First-principles data

Al$_4$Sb$_3$P (space group P-43m, #215), +3% uniaxial strain along [111], other dimensions held; PBEsol; conduction-band effective mass: 0.20 m0
NbN (space group Fm-3m, #225), on the lattice of ZrN; MACE-MPA-0 (machine-learned potential); VRH shear modulus G: 42.00 GPa; Hill Young's modulus E$_H$: 115.5 GPa; elastic constant C$_{11}$: 298.3 GPa; elastic constant C$_{12}$: 83.27 GPa; elastic constant C$_{44}$: 19.65 GPa; VRH Poisson's ratio: 0.376 [expt.: unstrained NbN (Fm-3m): shear modulus = 165 GPa (Voigt average of elastic constants measured by neutron scattering), C11 = 608 GPa (295 K, neutron scattering), C12 = 134 GPa (295 K, neutron scattering), C44 = 117 GPa (295 K, neutron scattering), Poisson's ratio = 0.26 (sound velocity); unstrained NbN (cubic, Fm-3m): Young's modulus = 360 GPa (298 K)]
Ru4GeSi3 (space group R3), -3% biaxial strain in the (0001) plane; PBE (remark: doubtful: the gap is so narrow that the bands may be crossed or inverted); calculated band gap: 0.1 eV
willemite-II Si$_3$N$_4$ (space group I-43d, #220); PBEsol; mean electronic dielectric constant ε$_∞$: 4.762 [expt.: Si3N4 (P63/m): electronic permittivity = 4]
TiHfC$_2$ (space group R3m, #160); LDA; E$_{form}$: -0.2 eV/atom
HfO2 (space group P3121); HSE06@PBE; calculated band gap: 6.0 eV [expt.: HfO2 (monoclinic, P21/c): band gap = 5.8 eV]
orthorhombic BaSrHf2O6 (space group Amm2), under biaxial strain of +2% in the (001) plane; HSE06@PBE; calculated band gap: 5.3 eV
half-Heusler VFeSb; SevenNet-l3i5 (machine-learned potential); wavenumber of the lowest-lying optical phonon at the Brillouin zone centre (negative if imaginary): 195.5 cm⁻¹
Li3Al2 (space group R-3m), +3.6% biaxial strain in the (11-20) plane; PBE; calculated band gap: 0.0 eV
Ga$_6$Al$_2$P$_7$As (space group P3m1, #156); r2SCAN; conduction-band effective mass: 0.30 m0
rhombohedral BaTiO$_3$, -3% biaxial strain in the (0001) plane; PBE0; calculated band gap: 4.2 eV [expt.: BaTiO3 (P4mm): band gap = 3.3 eV (n-type)]
Ta2CrV2N5 (space group P3m1), +1% uniaxial strain along [0001]; revPBE; density of electronic states g(E) within roughly 0.2 eV on either side of the Fermi level: 0.252 states/eV per atom
InGaAl4N6 (space group Cm); SevenNet-l3i5 (machine-learned potential); wavenumber of the lowest-lying optical phonon at the Brillouin zone centre (negative if imaginary): 110.9 cm⁻¹
fcc Co; RPBE; magnetization M: 1.7 μB per atom [expt.: saturation moment per atom = 1.7 μB (fcc, bulk phase value)]
GaB$_3$N$_4$ (space group C2/m, #12); r²SCAN+D3(BJ); density: 3.296 g/cm3; average nearest-neighbor distance: 1.507 angstrom; lattice parameter a: 27.30 angstrom; b: 2.616 angstrom; c-axis lattice parameter: 4.476 angstrom; angle between the a and c axes of the conventional cell: 94.32 degrees
ZnSbBiS (space group P4/nmm, #129), at 3 GPa; LDA; density of electronic states g(E) within roughly 0.2 eV on either side of the Fermi level: 0.204 states/eV per atom
VSnS$_4$ (space group P2/m, #10), +1.6% uniaxial strain along [001], other dimensions held; PBE+D3(BJ); density of electronic states g(E) within roughly 0.2 eV on either side of the Fermi level: 0.462 states/eV per atom; DOS spin polarization near E$_F$: 57.14 %; highest spin moment of any atom: 0.796 μB; energy difference ΔE with respect to the unstrained lattice: 2.107 meV atom⁻¹; tension-positive uniaxial stress: 2.270 GPa
Ga$_5$As$_4$Sb (space group Cm, #8); PBEsol; E$_{form}$: -0.3 eV/atom
NaTaO$_3$ (space group R3c, #161); PBE (remark: doubtful); m$_h$* (harmonic average over directions): 4.554 m0
MoSSe, freestanding sheet, -1% biaxial strain in its plane; PBE0@PBE; E$_{vac}$ − E$_{CBM}$: 3.3 eV
Fe$_4$PtPdNi$_2$ (space group Pmm2, #25), -4.5% biaxial strain in the (100) plane; PET-OMat-S (machine-learned potential); volume: 12 Å^3/atom
RbIn2CoF10 (space group Pmma); PBE+U; volume: 15 Å^3/atom
Ta$_2$WOs (space group Fm-3m, #225); PBE; K$_0$: 273 GPa
PbSnNb$_2$O$_6$ (space group P4/mmm, #123), +2.4% biaxial strain in the (100) plane; PBEsol; c-axis lattice parameter: 8.243 angstrom; density: 7.464 g/cm3; average nearest-neighbor distance: 2.192 angstrom; shortest Sn nearest-neighbour distance: 2.859 angstrom; largest Sn–ligand distance in the first coordination shell: 2.916 angstrom; strain along the (100) plane normal: -1.437 %